* thortveitite-type In2Ge2O7 in C2/m: PBEsol+D3 calculated widest gap in the density of states around E_F 1.534 eV, calculated energy gap between occupied and unoccupied states 1.534 eV; vs lab value: band gap = 4.43 eV
* Ga2InPAs2 in I-4m2, no. 119: PBEsol direction-averaged hole mass m_h (harmonic mean) 0.070 m0, VRH shear modulus G 37.85 GPa, polycrystalline Young's modulus (Hill) 95.82 GPa, elastic stiffness c11 126.3 GPa, elastic stiffness c12 26.70 GPa
* Na2BrCl in P4/mmm, (110) surface, 5.8 Å film: PBE0@PBE calculated minimum direct band gap 6.680 eV
* Cd3SSe2 in P-3m1, (10-10) surface, 13.6 Å film: PBEsol average nearest-neighbour interatomic distance 2.571 Å, slab thickness d between the centres of the outermost atoms 13.08 Å, shortest interatomic distance 2.458 Å
* Zn3CdS3Se in P3m1, no. 156, substitutional Al on the Zn site (AlZn) (next to 4 S), 1 in every 12, with +3% equibiaxial strain parallel to (0001) in the ordered crystal's frame: PBEsol substitutional energy 0.56 eV
* Ru-Ir compound RuIr in C2/m, no. 12, (100)-oriented surface, 8.8-Å-thick slab: PBEsol surface energy 2.83 J m-2
* Na2CsBO3, (100) film, approx. thickness 9 Å, S instead of the outermost O: PBE conduction band minimum below the vacuum level 1.69 eV
* Ti4TeS3 in P-6m2, no. 187, substitutional W on the Ti site (WTi) (3-fold site), x_W = 25%: SCAN density of states within about 0.4 eV of the Fermi energy 0.755 states/eV per atom
* tin germanide (SnGe) in P63mc, no. 186, (10-10)-oriented surface, d_slab = 3.7 Å, hydrogen termination: rev-vdW-DF2 conduction band minimum below the vacuum level 3.68 eV
* PtNiGe2 in Pmn21, (100) surface, 7.2 Å film: PBEsol surface energy 1.52 J m-2
* sodium lithium chloride (NaLi3Cl4) in Pm-3m, no. 221: PBEsol volume 18.0 Å3/atom
* monoclinic ZrO2 in P21/c, (001) surface, 7.8 Å film: HSE06@PBE calculated band-gap energy 5.82 eV; vs lab value: bulk ZrO2 (P21/c): band gap = 5.5 eV